[optB86b-vdW] trigonal GeInS7Sb3 [P3m1, trigonal], at the lattice parameters of GeBiSb3S7: effective mass of electrons = 0.24 mₑ
[PBE+D3(BJ)] monoclinic Mo4S4SeTe3 [Pm, monoclinic], (001) in-plane biaxial strain of +1%: theoretical min. direct gap = 1.043 eV
[SevenNet-l3i5 (machine-learned potential)] trigonal C2HfTi [P3m1, trigonal]: E_form = -0.67 eV/atom
[DFT (PBEsol)] cubic PdSi [P213, cubic]: N(E) within ~0.2 eV of E_F = 0.324 states/eV per atom
[PET-OMAD-S (machine-learned potential)] trigonal C2HfNTi2 [P-3m1, trigonal]: atomic volume = 10.5 A^3/atom
[revPBE+D3(BJ)] orthorhombic F2Ge [Pnma, orthorhombic], (001) in-plane biaxial strain of +0.75% (remark: doubtful): hole conductivity effective mass (directional harmonic mean) = 5.804 mₑ
[DFT (PBE)] tetragonal CoRuSi4 [P4/mmm, tetragonal], P = 16 GPa: dilatation ΔV/V = -7.431 %
[DFT (PBE)] GeSi7 [R3] (remark: without LO-TO splitting): highest phonon wavenumber at q = 0 (without LO–TO splitting) = 435 cm-1
[r2SCAN+D3(BJ)] hexagonal LaTe2 [P63/mmc, hexagonal]: total-energy difference E − E_P4/nmm = 401.5 meV per atom
[DFT (PBEsol)] wurtzite GaN, (0001) in-plane biaxial strain of +3.6%: energy relative to the unstrained structure = 35.26 meV per atom, direction-averaged in-plane stress σ_ip (positive for tension) = 12.67 GPa
[DFT (PBEsol)] trigonal K3NaO6Se2 [P-3, trigonal]: E_form = -1.50 eV/atom
[PET-MAD-S 1.6 (machine-learned potential)] hexagonal HfN2Zr [P-6m2, hexagonal], (11-20) in-plane biaxial strain of -1.5%: atomic volume = 11.5 A^3/atom
[optB86b-vdW] γ-FeNaO2, relaxed from P212121 (remark: not the ground state): theoretical band gap = 0.00 eV
[DFT (PBEsol)] CaCu5-type LaNi5 [P6/mmm, hexagonal]: atomic volume = 13.7 A^3/atom; vs measured: volume 14.42 Å³/atom (diffraction)
[DFT (PBE)] orthorhombic BaO3Ti [Amm2, orthorhombic], P = 6 GPa: longest O–neighbour distance in the first coordination sphere = 1.990 Å, dilatation ΔV/V = -5.317 %
[CHGNet 0.3.0 (machine-learned potential)] tetragonal HfO4Zr [P-4m2, tetragonal], P = 8 GPa: lowest zone-center optical phonon frequency (negative if imaginary) = 113.5 cm-1